Simulation summary

## HgWO4 (I41/a)
PBEsol results
mean atomic volume: 12.9 Å3/atom
experimental value: HgWO4 (C2/c): volume = 13.47 Å³/atom (295 K, diffraction)

## trigonal Ti-W-Cu compound Ti2W2Cu3 (P3m1, no. 156), at the lattice parameters of Ta2Ti2Cu3
HISS results
DOS near EF (about ±0.2 eV): 0.724 states/eV per atom

## monoclinic molybdenum tantalum sulfide Mo2TaS6 (C2/m, no. 12)
LDA results
DOS near EF (about ±0.2 eV): 0.229 states/eV per atom

## Mg2Y2Rh4SnSi3 (P-1), P-1 order with 42% unlike pairs
PBEsol results
DOS near EF (about ±0.4 eV): 0.454 states/eV per atom
E − E(Cm ordering): -6.678 meV atom⁻¹

## HfNb3Mo3Al (R3)
HSE12s results
remark: doubtful: the average over energy may be far from the value at the Fermi level itself, and can even change the other way
DOS near EF (about ±0.2 eV): 0.346 states/eV per atom

## cubic zirconium tin nitride Zr5SnN8 (F-43m, no. 216)
PBEsol results
mean atomic volume: 13.4 Å3/atom

## orthorhombic Mo-Pt-Co compound Mo3Pt4Co (Cmm2, no. 35)
r2SCAN results
density: 15.84 g/cm³
average distance from each atom to its closest neighbor: 2.642 Å
cell parameter a: 5.412 Å
length of lattice vector b: 7.754 Å
c lattice constant: 5.631 Å
average Pt-site bond length (12 nearest neighbors): 2.772 Å

## rhombohedral Sr-Cu-Al compound Sr2Cu2Al (R-3m, no. 166)
PBEsol results
softest optical mode frequency at q = 0 (negative if unstable): 37.98 cm^-1

## orthorhombic strontium nickel antimonide Sr4Ni3Sb (Pmm2, no. 25)
PBEsol results
remark: without LO-TO splitting
top zone-centre optical mode: 268 cm^-1

## trigonal SnMo3S7Te (P3m1, no. 156), sheared by +1.5% between the [1-100] and [0001] axes
rev-vdW-DF2 results
theoretical energy band gap: 0.00 eV

## rhombohedral iron platinum oxide FePtO3 (R-3, no. 148)
MACE-MPA-0 (machine-learned potential) results
remark: not the ground state
mean atomic volume: 11.6 Å3/atom

## cubic Ti-Ta-Mn compound TiTaMn4 (F-43m, no. 216)
SOGGA results
DOS near EF (about ±0.2 eV): 1.391 states/eV per atom
spin polarisation near the Fermi level: 0.84 %
maximum local spin moment: 0.574 Bohr magnetons

## orthorhombic Fe-Co-Al compound Fe5CoAl2 (Pbam, no. 55)
r2SCAN results
density: 6.749 g/cm³
average distance from each atom to its closest neighbor: 2.465 Å
cell parameter a: 5.017 Å
length of lattice vector b: 9.873 Å
c lattice constant: 3.895 Å
average Al-site bond length (12 nearest neighbors): 2.596 Å

## CsGeN (P4/nmm)
WC results
formation energy from the elements: 0.14 eV/atom

## monoclinic C22H14N2O2S (C2/c, no. 15), +1.6% equibiaxial strain in (100)
r2SCAN+D4 results
mean atomic volume: 10.6 Å3/atom
experimental value: unstrained C22H14N2O2S (C2/c): volume = 10.67 Å³/atom (293 K, diffraction)

## SnGeSSe3 (P3m1), +0.8% biaxial strain in the (0001) plane
HSE06+D3 results
theoretical energy band gap: 0.61 eV

## trigonal TiPtSe2Te2 (P-3m1, no. 164)
r2SCAN+rVV10 results
DOS near EF (about ±0.2 eV): 0.263 states/eV per atom

## tetragonal CsKH2I4 (I422, no. 97)
WC results
reciprocal of the direction-averaged inverse hole effective mass: 0.916 m_0

## orthorhombic CuAgPtNiAl4 (Pmmm, no. 47)
PBEsol results
mean atomic volume: 13.6 Å3/atom

## purple plague (AuAl2), +2% equibiaxial strain in (111)
PBEsol results
DOS near EF (about ±0.2 eV): 0.310 states/eV per atom
average vF: 10.55 10⁵ m/s
strain energy per atom: 7.923 meV atom⁻¹
mean in-plane stress (negative in compression): 3.841 GPa

## Zr3TiHf2Ge4 (Amm2)
PBEsol results
DOS near EF (about ±0.2 eV): 0.779 states/eV per atom

## monoclinic C3H3ClN2O3 (P21/m, no. 11)
HSE06+D3 results
mean atomic volume: 11.7 Å3/atom

## orthorhombic barium gallium germanide Ba3Ga2Ge2 (Immm, no. 71)
LDA results
mean atomic volume: 28.8 Å3/atom

## monoclinic TiTeSe2 (Pm, no. 6), uniaxially strained by +3.6% along [100]
HSE06+D3(BJ) results
remark: doubtful: the average over energy may be far from the value at the Fermi level itself, and can even change the other way
DOS near EF (about ±0.2 eV): 0.105 states/eV per atom

## orthorhombic Mn-Ni compound Mn3Ni5 (Cmmm, no. 65), uniaxially strained by -2% along [010]
PBEsol results
cell parameter a: 6.788 Å
length of lattice vector b: 7.173 Å
c lattice constant: 3.691 Å
density: 8.467 g/cm³
average distance from each atom to its closest neighbor: 2.447 Å
shortest bond length from Ni to its first coordination sphere: 2.433 Å

## Ruddlesden-Popper Ba2ZrO4, uniaxially strained by +1% along [001]
PET-MAD-S 1.6 (machine-learned potential) results
mean atomic volume: 17.0 Å3/atom
experimental value: unstrained Ba2ZrO4 (I4/mmm): volume = 17.16 Å³/atom (diffraction)

## OsO4 (I-42m), at 4 GPa
rSCAN results
reciprocal of the direction-averaged inverse hole effective mass: 3.720 m_0

## Cu2Al3 (P-3m1), +2.4% uniaxial strain along [1-100], other dimensions held
HSE12 results
theoretical energy band gap: 0.00 eV

## monoclinic Cd2SnGeP3As (Pm, no. 6)
r2SCAN results
formation energy from the elements: -0.08 eV/atom

## cubic silver tetracyanoborate (P-43m, no. 215), uniaxially strained by -1.6% along [001]
HSE06 results
electron band mass: 2.38 m_0

## orthorhombic lutetium bismuth selenide Lu5BiSe4 (Immm, no. 71)
r2SCAN results
density: 9.849 g/cm³
average distance from each atom to its closest neighbor: 2.818 Å
cell parameter a: 4.082 Å
length of lattice vector b: 5.753 Å
c lattice constant: 20.10 Å
average Lu-site bond length (6 nearest neighbors): 2.870 Å

## PbZn3Se3Te (Imm2)
PBEsol results
electron band mass: 0.32 m_0